{"formula": "ordered W0.5Mo0.5Se2", "sg": "Pmmn", "case": "two-dimensional structure, 5 ML", "xc": "HSE06@PBE", "calculated band gap [eV]": 1.3, "experiment": "W0.5Mo0.5Se2 (monolayer, P63/mmc): optical gap = 1.65 eV (monolayer, 12 K, photoluminescence)"}